DFT results

When magnesium zinc selenide (MgZn2Se3) (No. 156) is calculated with PBEsol, the static k value is 9.

We ran PBEsol on indium gallium aluminum nitride (InGaAlN3) (No. 156) (remark: doubtful) and found that its static k value is 11.

When marcasite-type OsP2 (No. 58) ([010] axis strained uniaxially by -0.8%) is calculated with r2SCAN (remark: doubtful), the static k value is 28.

We ran PBE on chalcopyrite MgSiN2 (under an applied pressure of 5 GPa) and found that its static k value is 9. When MgSiN2 (Pna21) at ambient pressure is measured, the static permittivity is 9.5 (powder).

We ran PBE on rutile MgF2 ([110] axis strained uniaxially by +0.8%) and found that its static k value is 5. In the lab, unstrained MgF2 (P42/mnm) shows a static permittivity of 5.5.

We ran PBE on α-cristobalite SiO2 and found that its static k value is 4. Experimentally, it has a static permittivity of 3.81 (cristobalite, ceramic, microwave frequency).

We ran PBE on HfTiO4 (F-43m) and found that its static k value is 5. In experiments on HfTiO4 (phase not stated), the static permittivity is 34.6 (ceramic, furnace-cooled (low) form).

We ran PBE on ordered Sc0.5Al0.5N (No. 156) (under an applied pressure of 8 GPa) and found that its static k value is 11.

We ran PBEsol on α-LiAlO2 (R-3m) (-1% biaxial strain in the (0001) plane) and found that its static k value is 11.

We ran PBE+D3(BJ) on ordered MoSe1.5Te0.5 (No. 156) (remark: doubtful) and found that its static k value is 16.

We ran PBEsol on BaH2 (Fm-3m) and found that its static k value is 11.

When potassium lutetium sulfide (KLuS2) (No. 166) (biaxial ε_∥ = +3%, (10-10) plane) is calculated with PBEsol, the static k value is 13.

When zinc-blende GeC (-2.25% biaxial strain in (110), no Poisson relaxation) is calculated with PBEsol, the static k value is 11.

When cotunnite-type ThO2 is calculated with PBEsol, the static k value is 36. In the lab, ThO2 (phase not stated) shows a static permittivity of 18.9 (298 K, at 0.3 MHz).

We ran r2SCAN+D3(BJ)-ATM on ordered Ga0.25Al0.75As (No. 38) ([100] axis strained uniaxially by +1.5%) and found that its static k value is 11.

We ran PBE on BiSbO4 (No. 65) and found that its static k value is 24. Experimentally, BiSbO4 (C2/c) has a static permittivity of 19.3 (powder, microwave dielectric measurement).

We ran PBEsol on ScH3O3 (No. 173) (in the unit cell of YH3O3) and found that its static k value is 28.

We ran PBEsol on Mg2ZnO3 (I4/mmm) (+1.6% biaxial strain in the (001) plane) and found that its static k value is 16.

When α-CaH2 is calculated with PBEsol, the static k value is 11.

When tetragonal PbTiO3 (biaxial ε_∥ = +1.2%, (100) plane) is calculated with PBE, the static k value is 32. As measured, unstrained PbTiO3 (P4mm) has a static permittivity of 200 (ceramic, approximate).

When Mg2GeSiN4 (Pc) (at 5 GPa) is calculated with r2SCAN, the static k value is 8.

We ran PBEsol on AgNCO (No. 160) (in the unit cell of NaNCO) and found that its static k value is 6.

We ran PBE on scandium indium gallium nitride (ScInGaN3) (No. 156) ([1-100] axis strained uniaxially by +1.5%) (remark: doubtful) and found that its static k value is 14.

When Li2TaSbO6 (No. 146) (under +4.5% shear between [0001] and [11-20]) is calculated with PBEsol, the static k value is 24.